DFT results

formula  space group  system  observed  functional  remark  result
Ge₂MoCrTe₆  -  freestanding sheet, +2% in-plane uniaxial strain perpendicular to the shortest lattice vector  -  PET-OMat-S (machine-learned potential)  -  strain energy 2.336 meV atom⁻¹; uniaxial stress as force per unit width (positive for tension) 0.895 N/m
CoNi₄Cu₅  P-6m2, hexagonal  -  -  DFT (PBE)  -  magnetic moment 0.18 μ_B/atom
Al₂PAs  P-4m2, tetragonal  keeping the Ga₂PAs lattice  -  GW (G0W0 from PBE)  -  theoretical energy gap 2.08 eV
Cd₂SeTe  P3m1, trigonal  biaxial ε_∥ = +0.75%, (0001) plane  -  SevenNet-l3i5 (machine-learned potential)  -  strain energy 0.763 meV atom⁻¹; average in-plane stress (tensile positive) 0.488 GPa
GeSiO₄  R-3m, rhombohedral  -  -  DFT (PBE)  -  unit cell dimension a 5.462 Å; calculated density 2.373 g cm⁻³; mean nearest-neighbor separation 1.644 Å
Na₂Cd₃Te₄  P-43m, cubic  at 1 GPa  -  DFT (PBEsol)  doubtful  static dielectric constant 10.4
Hf₄SSeTe₆  -  freestanding sheet, keeping the Mo₄SSeTe₆ lattice  -  PBE+D3(BJ)  -  N(E) within ~0.2 eV of E_F 0.424 states/eV per atom
zinc-blende gallium(III) arsenide  F-43m, cubic  -  volume 22.59 Å³/atom (diffraction)  RPBE+D4  -  atomic volume 22.3 Å³ per atom
NaInSe₂  R-3m, rhombohedral  +2.4% [1-100] uniaxial strain  -  DFT (PBEsol)  -  mean strain normal to the load axis -0.634 %
Ga₂AsSb  P3m1, trigonal  biaxial ε_∥ = +3%, (0001) plane  -  DFT (PBE)  -  strain energy 16.83 meV atom⁻¹; average in-plane stress (tensile positive) 3.132 GPa
hexagonal diamond silicon  P6₃/mmc, hexagonal  biaxial ε_∥ = +2.4%, (0001) plane  unstrained Si (4-layer polytype, P63/mmc): band gap 1.2 eV (optical transmission)  DFT (LDA)  -  theoretical energy gap 0.24 eV
In2Ga3As5  R3m  -2% biaxial strain in the (0001) plane  -  DFT (PBE)  -  out-of-plane strain ε_⊥ for the (0001) orientation 0.999 %